Simulation summary

Q: What does r²SCAN give for tetragonal vanadium diantimonide (space group I4/mcm) (-3% biaxial strain in the (110) plane)?
A: The volume per atom is 19 Å3/atom.
In the lab, unstrained VSb2 (I4/mcm) shows a volume of 20.18 Å³/atom (293 K, diffraction).

Q: What does r2SCAN+rVV10 give for rhombohedral nickel carbide?
A: The volume per atom is 9 Å3/atom.

Task: estimate the PET-MAD-S 1.6 (machine-learned potential) result for orthorhombic Fr1 H1 Ni1 (space group Cmcm).
Answer: volume per atom 25 Å3/atom

Task: estimate the HSE result for Mg2ScCu (space group I4/mmm).
Answer: volume per atom 20 Å3/atom

Q: What does MACE-MPA-0+D3(BJ) (machine-learned potential) give for tetragonal Br4 Cs1 Ge1 Rb1 (space group I4mm) (-2% biaxial strain in the (110) plane)?
A: The volume per atom is 37 Å3/atom.

Task: estimate the r2SCAN+D3(BJ) result for rhombohedral yttrium oxychloride (space group R-3m).
Answer: volume per atom 19 Å3/atom
As measured, YOCl (P4/nmm) has a volume of 16.75 Å³/atom (diffraction).

Task: estimate the HSE12 result for Y6Si3Te2S (space group C2/m).
Answer: volume per atom 26 Å3/atom

Task: estimate the WC result for AuInS2 (space group R-3m).
Answer: volume per atom 24 Å3/atom

Task: estimate the LDA result for trigonal Pt2 S2 Te4 Zr1 (space group P3m1) (+1.5% biaxial strain in the (0001) plane).
Answer: volume per atom 23 Å3/atom

Q: What does LDA give for rhombohedral dititanium carbide (space group R-3m)?
A: The volume per atom is 13 Å3/atom.

Task: estimate the r²SCAN result for Cs2P2SO5 (space group Imm2).
Answer: volume per atom 24 Å3/atom

Task: estimate the r²SCAN result for trigonal Ca1 Co2 O6 (space group P-31m).
Answer: volume per atom 11 Å3/atom

Q: What does PET-MAD-S 1.6 (machine-learned potential) give for Mg3ZnO4 (space group Cmmm)?
A: The volume per atom is 9 Å3/atom.

Q: What does rigid-ion Morse (force field) give for Ca2SnO4 (space group Cmce)?
A: The volume per atom is 14 Å3/atom.
As measured, Ca2SnO4 (Pbam) has a volume of 13.02 Å³/atom (diffraction).

Task: estimate the BEEF-vdW result for trigonal Ga2 Mg2 S5 (space group P-3m1).
Answer: volume per atom 21 Å3/atom

Q: What does GGA-PBEsol give for trigonal Cl6 Cs2 Li1 Rh1 (space group P-3m1)?
A: The volume per atom is 26 Å3/atom.

Q: What does GGA-PBEsol give for MnPd5 (space group Cmmm)?
A: The volume per atom is 14 Å3/atom.

Q: What does rev-vdW-DF2 give for orthorhombic tin selenide (space group Fmm2) (at 3 GPa)?
A: The volume per atom is 27 Å3/atom.
Measurements on SnSe (Fm-3m) at ambient pressure find a volume of 27.27 Å³/atom (diffraction).

Task: estimate the rigid-ion Morse (force field) result for ilmenite-type calcium stannate (+2% biaxial strain in the (0001) plane).
Answer: volume per atom 14 Å3/atom
Measurements on unstrained CaSnO3 (R-3) find a volume of 13.29 Å³/atom (diffraction).

Q: What does PET-MAD-S 1.6 (machine-learned potential) give for MgSe2 (space group C2/m)?
A: The volume per atom is 25 Å3/atom.

Task: estimate the GGA-PBEsol result for rhombohedral ordered Ba0.5Sr0.5Se0.5Te0.5 (space group R3m).
Answer: volume per atom 36 Å3/atom

Q: What does PET-OMat-S (machine-learned potential) give for tetragonal Fe2 Mn1 N1 Zn1 (space group P4/mmm) (-1% biaxial strain in the (110) plane)?
A: The volume per atom is 11 Å3/atom.

Q: What does SevenNet-0 (machine-learned potential) give for K3NaO2 (space group P-4m2)?
A: The volume per atom is 21 Å3/atom.

Q: What does GGA-PBEsol give for hexagonal Mo1 P5 Ta2 Zr2 (space group P-6m2)?
A: The volume per atom is 16 Å3/atom.